* orthorhombic FeS2, uniaxial strain ∥ [001]: +1.5%: PET-OMAD-S+D3(BJ) (machine-learned potential) average volume per atom 12.8 Å3/atom; vs experiment: unstrained FeS2 (Pnnm): volume = 13.61 Å³/atom (diffraction)
* orthorhombic AlB2P3 (Imm2): GGA-PBEsol average volume per atom 14.1 Å3/atom
* cubic TaAl (Pm-3m): PET-MAD-S 1.6 (machine-learned potential) average volume per atom 16.3 Å3/atom
* Ir, -1.5% biaxial strain parallel to (001): optB86b-vdW average volume per atom 14.1 Å3/atom; vs experiment: unstrained Ir (Fm-3m): volume = 14.15 Å³/atom (diffraction)
* CrB-type NiB, +1% biaxial strain parallel to (001): GGA-PBEsol average volume per atom 7.9 Å3/atom; vs experiment: unstrained NiB (Cmcm): volume = 8.02 Å³/atom (diffraction)
* rock-salt PbTe (Fm-3m): revPBE average volume per atom 36.5 Å3/atom; vs experiment: volume = 33.90 Å³/atom (diffraction)
* tetragonal BaZn2Si2 (I4/mmm): optB88-vdW average volume per atom 21.3 Å3/atom
* hcp Ti: EAM (force field) average volume per atom 17.9 Å3/atom; vs experiment: volume = 17.66 Å³/atom (diffraction)
* rutile SnO2 (P42/mnm), uniaxial strain ∥ [001]: +0.5%: PET-MAD-S 1.6 (machine-learned potential) average volume per atom 12.1 Å3/atom; vs experiment: unstrained SnO2 (P42/mnm): volume = 11.92 Å³/atom (diffraction)
* AlB2-type ZrB2 (P6/mmm), -0.8% uniaxial strain along [11-20]: PET-MAD-S 1.6 (machine-learned potential) average volume per atom 10.2 Å3/atom; vs experiment: unstrained ZrB2 (P6/mmm): volume = 10.18 Å³/atom (diffraction)
* NaCl-type SrS, at p = 8 GPa: CHGNet 0.3.0 (machine-learned potential) average volume per atom 24.2 Å3/atom; vs experiment: SrS (Fm-3m) at ambient pressure: volume = 27.26 Å³/atom (diffraction)
* O3-NaRhO2 (R-3m), +3% biaxial strain in the (0001) plane: GGA-PBE average volume per atom 11.5 Å3/atom; vs experiment: unstrained NaRhO2 (R-3m): volume = 10.75 Å³/atom (diffraction)
* ZnTe, uniaxial strain ∥ [111]: +1%: bond-order (force field) average volume per atom 27.5 Å3/atom; vs experiment: unstrained ZnTe (F-43m): volume = 28.08 Å³/atom (diffraction)
* tetragonal SbPS4 (I-4): AM05 average volume per atom 24.6 Å3/atom; vs experiment: SbPS4 (P-1): volume = 25.58 Å³/atom (293 K, diffraction)
* MgZnSSe (Pmm2), +0.8% biaxial strain in the (010) plane: GGA-PBE average volume per atom 23.6 Å3/atom
* antifluorite Li2Te: GGA-PBEsol average volume per atom 22.3 Å3/atom; vs experiment: volume = 22.93 Å³/atom (diffraction)